* Pb15TiO17 (space group Pmm2): r2SCAN+rVV10 and r2SCAN electron polaron coupling constant α 1.36, electron polaron binding energy 71 meV, effective mass of the electron polaron 0.73 m0, Fröhlich electron-phonon coupling parameter for holes 2.53, E_b (hole polaron) 135 meV, hole polaron effective mass 4.1 m0
* YPd2F8 (space group C2/m): DFT (r2SCAN) θ_CW 91 K, magnon band width 375 meV, maximum spin-wave velocity 41 km s⁻¹
* Cu2HgSSiTe3 (space group Cm, No. 8): r2SCAN+rVV10 √⟨u_a²⟩ of S at 298 K 0.103 Å, root mean square displacement (RMSD) of S along the crystallographic b axis at 298 K 0.108 Å, rms vibrational amplitude of sulfur in the c direction at 298 K 0.096 Å
* lanthanum palladium gold germanide La2PdAuGe2 (space group P-6m2, No. 187): DFT (r2SCAN) gold electric field gradient (V_zz) 34.0 ×10²¹ V/m², quadrupole asymmetry parameter for gold 0.00, unsigned quadrupole coupling constant (QCC) of Au 450 MHz, highest pure quadrupole resonance frequency of gold 225 MHz
* LaCeCu2Bi2Sb2 (space group P4mm): r2SCAN+rVV10 mean Bader basin volume V_Bader of La 23.0 Å³, mean Bader basin volume V_Bader of Ce 21.9 Å³, mean Bader basin volume V_Bader of Cu 15.1 Å³, mean Bader basin volume V_Bader of Bi 33.3 Å³, mean Bader basin volume V_Bader of Sb 30.0 Å³
* α-silicon nitride, point defect Nb_Si, multiplicity 6, Wyckoff letter c, fractional position 0.08, 0.51, 0: r2SCAN with HSE06 band edges zero-phonon line for hole capture in charge state 0 3.07 eV
* CaNb2O4 (100)/platinum diarsenide (100) heterointerface: r2SCAN+rVV10 with HSE06 band edges VBO (CaNb2O4 relative to PtAs2) 0.03 eV
* intermetallic Ni2Ir (space group Immm, No. 71): DFT (r2SCAN) iridium electric field gradient (V_zz) -6.88 ×10²¹ V/m², quadrupole asymmetry parameter for iridium 0.24
* KBH4 (space group P42/nmc), interstitial B, in equilibrium with the phases into which the crystal would decompose: r2SCAN with HSE06 band edges (remark: further charges may be stable) formation energy in the +3 charge state with the Fermi level at the valence band maximum -3.34 eV, formation energy in the +2 charge state with the Fermi level at the valence band maximum -1.91 eV, formation energy in the +1 charge state with the Fermi level at the valence band maximum -1.10 eV, formation energy in the 0 charge state with the Fermi level at the valence band maximum 2.95 eV, formation energy in the -1 charge state with the Fermi level at the valence band maximum 7.78 eV
* intermetallic SrIrAl11 (space group C2/m, No. 12), 193Ir nuclear gamma resonance (NGR) spectrum: DFT (r2SCAN) Ir Mössbauer ΔE_Q 0.38 mm/s, iridium electric field gradient (V_zz) 2.48 ×10²¹ V/m², quadrupole asymmetry parameter for iridium 0.01
* palladium chromium oxide PdCrO2 (space group R-3m, No. 166): DFT (r2SCAN) θ_CW -184 K; vs measured: Curie-Weiss temperature -500 K (roughly, fitted from 250 to 350 K, by magnetic susceptibility, on a powder)
* LuTa–a-SiO2 interface: DFT (r2SCAN) (remark: a learned potential made the glass; the effective work function missed its lab check) work of separation with slabs frozen at the interface geometry 2.563 J/m2
* Co5Ni6Pd (space group Cmmm): r2SCAN with spin–orbit coupling orbital magnetic moment of palladium with spins along c 0.025 μB, orbital magnetic moment of palladium with spins along the a axis 0.029 μB
* Zr3RuIr2 (space group Cmmm): DFT (r2SCAN) ruthenium electric field gradient (V_zz) 0.77 ×10²¹ V/m², quadrupole asymmetry parameter for ruthenium 0.43, unsigned quadrupole coupling constant (QCC) of Ru 8.56 MHz, highest pure quadrupole resonance frequency of ruthenium 2.48 MHz, iridium electric field gradient (V_zz) 5.79 ×10²¹ V/m², quadrupole asymmetry parameter for iridium 0.04
* tungsten diselenide (0001)/bismuth oxyselenide (112) heterointerface: r2SCAN+rVV10 with HSE06 band edges CBO (WSe2 relative to Bi2O2Se) 0.73 eV
* manganese(IV) sulfate (Mn(SO4)2) (space group P-1, No. 2): r2SCAN+U+rVV10 density of states effective mass of holes 9.2 m0, N_V (300 K) 7e+20 cm⁻³, E(VB) − E(VB−1) in the spin channel of the valence-band maximum 0.00 eV